First-principles data

* K$_{3}$Li$_{3}$PAs [R3m, rhombohedral]: PET-MAD-S 1.6 (machine-learned potential) c$_{44}$ 10.00 GPa, isotropic Poisson ratio (VRH) 0.353, longitudinal sound velocity v$_{l}$ (polycrystalline) 3.819 km/s, polycrystalline shear wave velocity 1.819 km/s, θ$_{D}$ from elastic constants 202.1 K
* ZrWMo$_{2}$N$_{4}$ [P2/m, monoclinic]: r2SCAN meta-GGA shortest Mo–X distance (X in the first shell) 2.192 Å, maximum distance from Mo to its first-shell neighbors 2.229 Å
* HfSiSe [P4/nmm, tetragonal]: DFT-LDA formation energy from the elements -1.13 eV per atom
* VMo2N3 [P-3m1]: DFT (PBE) formation energy from the elements -0.84 eV per atom
* rutile GeO$_{2}$, -2% isotropic strain within the (001) plane: HSE06@PBE theoretical electronic band gap 3.16 eV [experimental value: unstrained GeO2 (rutile, P42/mnm): band gap 4.6 eV (single crystal, spectroscopic ellipsometry)]
* Ge$_{2}$Sb$_{2}$STe$_{4}$ [Cm, monoclinic]: r2SCAN meta-GGA (remark: doubtful: the gap is so narrow that the bands may be inverted) directionally averaged hole effective mass (harmonic mean) 0.111 mₑ
* GeSiO$_{4}$ [C222$_{1}$, orthorhombic], uniaxially strained by +2% along [001]: HSE06@PBE theoretical smallest direct gap 6.144 eV
* Ag$_{4}$CuNiSn$_{2}$ [Pm, monoclinic]: r2SCAN meta-GGA (remark: doubtful: it includes the strain energy of another functional's geometry) formation energy from the elements 0.09 eV per atom
* monoclinic O2 S1 Se1 Sr2 [#9], (001) plane strained biaxially by +1%: DFT (PBEsol) strain energy per atom 1.188 meV atom⁻¹, mean in-plane normal stress in the tension-positive convention 0.994 GPa
* MnSe2 [Pa-3], +3% biaxial strain in the (001) plane, other dimensions held: DFT (PBEsol) (remark: not the ground state) net spin moment 0.35 Bohr magnetons per atom [experimental value: MnSe2 (P-3m1): saturation moment per atom 1.3 μB (monolayer, film, approximate, MBE-grown on GaSe-seeded GaAs)]
* Bi$_{2}$WO$_{6}$ [Aea2, orthorhombic]: DFT-LDA formation energy from the elements -2.01 eV per atom [experimental value: Bi2WO6 (Pca21): formation enthalpy -1441 kJ/mol (oxide-melt solution calorimetry)]
* HfZr$_{3}$Se$_{8}$ [P$\bar{4}$2m, tetragonal]: SevenNet-0 (machine-learned potential) atomic volume 23.8 A^3/atom